Calculated properties

compound	space group	system	functional	longitudinal sound velocity [km/s]	shear-wave speed [km/s]	characteristic Debye temperature Θ [K]	observed
wurtzite indium nitride	-	-	GGA-PBE	5.38	2.83	373	Debye temperature 660 K (298 K)
LaPd$_{2}$As$_{2}$	I4/mmm	-	r2SCAN+D3	4.53	2.26	281	Debye temperature 261 K (calorimetric, low-temperature specific heat)
Tl-2212	I4/mmm	-	rev-vdW-DF2	4.59	2.55	343	Debye temperature 254 K
LaNi$_{12}$B$_{6}$	Cmc2$_{1}$	-	r2SCAN+rVV10	6.65	3.63	558	-
CaFe$_{4}$Sb$_{12}$ skutterudite	-	-	vdW-DF3-opt2	4.52	2.58	299	-
Th3P4-type La$_{3}$Se$_{4}$	-	-	RPBE	3.52	1.63	180	Debye temperature 195 K (calorimetric)
Ce3Pd3Bi4	I-43d	-	r²SCAN	3.19	1.57	178	-
tantalum	Im$\bar{3}$m	-	revPBE	4.12	1.98	250	longitudinal speed of sound 4159 m/s (293 K), transverse speed of sound 2036 m/s (293 K), Debye temperature 230 K (calorimetric, low temperature)
cesium thiocyanate	Pnma	-	rVV10	2.87	1.36	149	Debye temperature 132 K (from elastic constants, from room-temperature ultrasonic elastic constants)
BaSn$_{5}$	P6/mmm	-	revPBE	2.79	1.42	147	Debye temperature 182 K (roughly, from the low-temperature heat capacity, on a single crystal)
hcp scandium	P6$_{3}$/mmc	-	RPBE	5.56	3.16	354	longitudinal speed of sound 5.57 km/s (polycrystal, transducer transit time), transverse speed of sound 3.07 km/s, Debye temperature 360 K (compiled low-temperature limit)
diamond cubic silicon	Fd$\bar{3}$m	-	BLYP	8.60	5.38	635	longitudinal speed of sound 8.97 km/s, transverse speed of sound 5.3 km/s (cubic), Debye temperature 650 K (diamond)
B1 samarium monotelluride	-	4f states included as valence states	r2SCAN+U	3.29	1.95	190	Debye temperature 151 K (NaCl type, 298 K, diffraction, X-ray Debye-Waller factors)
rhombohedral boron carbide	-	-	r²SCAN	14.0	8.71	1462	longitudinal speed of sound 14.08 km/s (ceramic, average over several tests, plate impact tests), transverse speed of sound 8.74 km/s (ceramic, density 2.51 g/cm3), Debye temperature 1480 K (polycrystal, from elastic constants, ultrasonic pulse-echo overlap)
CeNi$_{2}$Al$_{3}$	P6/mmm	-	optB86b-vdW	6.04	3.54	462	-
KOs$_{2}$O$_{6}$	Fd$\bar{3}$m	-	vdW-DF-cx	6.10	3.55	481	Debye temperature 280 K (β-pyrochlore)